First-principles data

ordered PtGe0.5Si0.5(010) slab in Pmc21, 18.0 Å thin film
functional: PBEsol
work function: 4.71 eV

ordered SnS1.25Se0.75 in Cm
functional: HSE06@PBE
theoretical band gap: 1.18 eV
lab value: SnS1.25Se0.75 (alloy, P-3m1): optical gap 1.71 eV (300 K, piezoreflectance)

Ti3CrN4 in C2/m, (010) surface, 7.4 Å film
functional: r2SCAN
net moment: 0.32 μB/atom

N1 Ru1 V1(100) slab in I-4m2, 6.1 Å thin film
functional: PBE
density of states within about 0.2 eV of the Fermi level: 0.900 states/eV per atom

Hf1 O2(100) slab in P42/nmc, 8.9 Å thin film
functional: PBEsol
surface energy: 1.63 J/m2

Co1 Fe1 Mn1(100) slab in I4mm, 4.2 Å thin film
functional: PET-OMat-S (machine-learned potential)
surface energy: 2.50 J/m2

In2CTe in R3m, As substituting for C, 1 in 7
functional: PBE
substitution energy: -2.80 eV

C2 Si1 Ta1 in P-4m2, point defect B_{C}, 1/16 substitution
functional: PBEsol
remark: doubtful: it includes the strain energy of another functional's geometry
substitution energy: 0.52 eV

Al2 As5 In4 Sb1 in Cm, neutral point defect In_{Al} (next to 4 As), 36-atom cell, μi = μi(pure element)
functional: revPBE
remark: doubtful: it includes the strain energy of another functional's geometry
defect formation energy: 0.72 eV

Ni1 Pd1 Si2(001) slab in P21/m, 5.8 Å thin film
functional: PBE
density of states within about 0.2 eV of the Fermi level: 0.539 states/eV per atom

B8 Fe1 Mn1(110) slab in P2/m, 10.0 Å thin film
functional: r2SCAN
remark: doubtful
work function: 5.00 eV

half-Heusler YAuPb
functional: r2SCAN
lattice constant a: 6.798 Å
lab value: a = 6.729 Å (MgAgAs type, X-ray powder diffraction)

hcp Ru in P63/mmc, Co substituting for Ru, 2.78% Co
functional: LDA
net spin moment of the cell: 0.001 μB
largest spin moment on one atom: 0.001 μB

zincblende CdTe
functional: LDA
remark: doubtful: it includes the strain energy of another functional's geometry
energy of formation: -0.32 eV/atom
lab value: formation enthalpy -23 kcal/mol

Nb1 S5 Se3 W3 in Cm
functional: PBE+D3(BJ)
remark: doubtful
density of states within about 0.4 eV of the Fermi level: 0.268 states/eV per atom

C1 N1 Nb1 Ta1 in Pm
functional: PBE
density of states within about 0.4 eV of the Fermi level: 0.400 states/eV per atom